First-principles data

Experiment gives NiMn (Pm-3m) a volume of 13.23 Å³/atom (diffraction). When B2 NiMn in Pm-3m is calculated with CHGNet 0.3.0 (machine-learned potential), the volume is 12.4 Å³/atom.
We ran PBE on scandium indium gallium oxide (ScInGa$_{2}$O$_{6}$) in R3 ([1$\bar{1}$00] axis strained by -3.6%, remaining dimensions unchanged) (remark: doubtful) and found that its hole mass (harmonic mean over directions) is 1.803 m_e.
When S (Fddd) is measured, the Debye temperature is 188 K (with the velocities taken at room temperature, from ultrasonic velocities, on a single crystal). When S (amorphous, glassy) is measured, the Poisson's ratio is 0.379 (273 K). We ran vdW-DF-cx on S (sulphur) in P3$_{1}$21 and found that its elastic constant C33 is 121.2 GPa, its elastic constant C44 is 14.03 GPa, its Poisson's ratio (Hill average) is 0.257, its longitudinal speed of sound in a polycrystal is 3.555 km/s, its transverse speed of sound in a polycrystal is 2.033 km/s and its elastic Debye temperature is 235.2 K.
We ran PBEsol on γ-TiAl in P4/mmm (+1% uniaxial strain along [100]) (remark: without LO-TO splitting) and found that its highest zone-center phonon is 309 cm-1.